DFT results

Q: What does PET-MAD-S 1.6 (machine-learned potential) give for MgCdPb2O6 [R3, rhombohedral]?
A: The bulk modulus is 131 GPa.

As measured, Si (Fd-3m) has a volume of 20.02 Å³/atom (298 K, diffraction).
Task: estimate the SCAN result for silicon.
Answer: V/N 20.1 Å³/atom

Q: What does HSE06@PBE give for MgZnSe2 [P-4m2, tetragonal] (+1% equibiaxial strain in (100))?
A: The calculated minimum direct energy gap is 2.536 eV.

Q: What does GW (G₀W₀@PBE) give for Na3VAs2Cl2 [Fmm2, orthorhombic] (2 GPa)?
A: The calculated minimum direct energy gap is 1.403 eV.

Task: estimate the LAK result for VIr2NbO8 [Imm2, orthorhombic].
Answer: calculated minimum direct energy gap 0.550 eV

Q: What does PBEsol give for NiCuAl4 [P4/mmm, tetragonal] (constrained to the PtCuAl4 lattice)?
A: The ⟨d_NN⟩ is 2.516 Å and the ⟨d⟩ from the Ni site to its 10 NNs is 2.576 Å.

Q: What does PBE give for KNaGeAs2 [Ima2] (-1.5% biaxial strain in the (001) plane, other dimensions held)?
A: The E(ε) − E(0) is 2.533 meV per atom and the average of the two in-plane principal stresses (tension taken as positive) is -0.892 GPa.

Q: What does PET-MAD-S 1.6 (machine-learned potential) give for lanthanum yttrium oxide [P3m1, trigonal] (2.5 GPa)?
A: The V/N is 14.7 Å³/atom.

Task: estimate the PET-OMat-S+D3(BJ) (machine-learned potential) result for Al4P3As [P-4m2, tetragonal].
Answer: frequency of the lowest Γ-point optical mode (negative values denote imaginary frequencies) 88.38 1/cm

Q: What does GFN1-xTB (tight binding) give for GaAl5As6 [Cm, monoclinic]?
A: The V/N is 22.0 Å³/atom.

Q: What does GLLB-SC give for Sn2ZrS5Se [P3m1, trigonal]?
A: The electron effective mass m* is 0.54 m0.

Q: What does rSCAN give for Cu3V2Sb4 [P63/mmc]?
A: The average DOS within approximately ±0.4 eV of the Fermi level is 0.431 states/eV per atom.

When unstrained NaCl (Fm-3m) is measured, the band gap is 8.9 eV.
Q: What does HSE06 give for table salt (constrained to the AgCl lattice)?
A: The calculated bandgap energy is 6.66 eV.

Q: What does PET-MAD-S 1.6 (machine-learned potential) give for Cu7Al [R-3m, rhombohedral] (-0.8% equibiaxial strain in (11-20))?
A: The V/N is 11.8 Å³/atom.

Task: estimate the PBEsol result for YAlSi2O7 [C2, monoclinic] (remark: doubtful).
Answer: calculated bandgap energy 4.85 eV

Task: estimate the vdW-DF2 result for YSc2Ga3N6 [C2, monoclinic] (+1% equibiaxial strain in (010)).
Answer: calculated bandgap energy 1.61 eV

Task: estimate the PET-OMat-S (machine-learned potential) result for Sr2MnFeO6 [Fm-3m, cubic].
Answer: aggregate compressional wave velocity V_P 6.565 km s⁻¹, transverse wave speed c_T in a polycrystalline solid 3.869 km s⁻¹ and Debye temperature (elastic) 558.9 K

Task: estimate the r2SCAN result for GeSi3O8 [C2/m, monoclinic] (+1% equibiaxial strain in (010)).
Answer: V/N 8.3 Å³/atom

Task: estimate the PBE result for Si2N2O [Cmc21].
Answer: electron effective mass m* 0.47 m0

Experimentally, HgTe (zinc blende, F-43m) has a highest zone-centre phonon of 116 cm⁻¹ (film, 1.5 K, resonant Raman scattering).
Q: What does MACE-MPA-0 (machine-learned potential) give for HgTe [P3221] (at 2 GPa) (remark: without LO-TO splitting)?
A: The top zone-centre optical mode is 163 1/cm.

Q: What does PBEsol give for SnCuPF [P4/mmm, tetragonal]?
A: The bulk modulus is 81 GPa.

Task: estimate the PBEsol result for Mg2AsI [R3m, rhombohedral] (-3% [11-20] uniaxial strain).
Answer: frequency of the lowest Γ-point optical mode (negative values denote imaginary frequencies) 34.96 1/cm

Task: estimate the PBEsol result for Sr2TiTaO6 [P4/mmm, tetragonal] (+1.5% equibiaxial strain in (001)).
Answer: lattice parameter a 4.027 Å, lattice parameter c 7.879 Å, mass density 6.500 g cm⁻³, ⟨d_NN⟩ 2.135 Å, minimum distance from O to its nearest neighbors 1.966 Å and distance from O to its farthest first-shell neighbor 2.013 Å

Task: estimate the r2SCAN result for Cu2InGaO4 [C2/m, monoclinic].
Answer: electron effective mass m* 0.48 m0

Q: What does rev-vdW-DF2 give for SnGe3Se2S2 [Pm, monoclinic] (+1.5% equibiaxial strain in (001))?
A: The distance from Se to its farthest first-shell neighbor is 3.317 Å and the lattice strain perpendicular to the (001) planes is -0.676 %.

Q: What does LDA give for NbFeCo3Cu3 [P-4m2, tetragonal]?
A: The net magnetic moment μ is 0.56 Bohr magnetons per atom.

Q: What does PET-MAD-S 1.6+D3(BJ) (machine-learned potential) give for WMoO4 [P-6m2, hexagonal]?
A: The c44 is 10.05 GPa and the ν_H is 0.226.

Task: estimate the PBEsol result for In3GaAl2P6 [P3m1, trigonal].
Answer: lattice parameter a 4.005 Å, lattice parameter c 19.70 Å, mass density 3.968 g cm⁻³ and ⟨d_NN⟩ 2.425 Å

Task: estimate the PBE+D3(BJ) result for In5GaAsBi5 [Pmm2, orthorhombic] (remark: doubtful: the average over energy may be far from the value at the Fermi level itself, and can even change the other way).
Answer: average DOS within approximately ±0.4 eV of the Fermi level 0.334 states/eV per atom

As measured, Ni (Fm-3m) has an ordered moment of 0.6 μB (fcc, for Ni, 0 K, neutron diffraction).
Task: estimate the PBE result for Ni [Fm-3m].
Answer: average DOS within approximately ±0.2 eV of the Fermi level 1.681 states/eV per atom, average electron speed at the Fermi level 2.832 10⁵ m/s, spin polarization P close to the Fermi level -79.28 % and largest single-site spin moment (m_max) 0.692 Bohr magnetons

In the lab, Li2AuSn (F-43m) shows a volume of 16.68 Å³/atom (diffraction).
Task: estimate the LAK result for Li2AuSn [F-43m, cubic].
Answer: V/N 17.7 Å³/atom

Task: estimate the PBEsol result for GeSi7 [Pmm2, orthorhombic] (2 GPa).
Answer: lattice parameter a 3.839 Å, b 7.677 Å, lattice parameter c 5.410 Å, mass density 2.803 g cm⁻³, ⟨d_NN⟩ 2.341 Å and minimum distance from Ge to its nearest neighbors 2.371 Å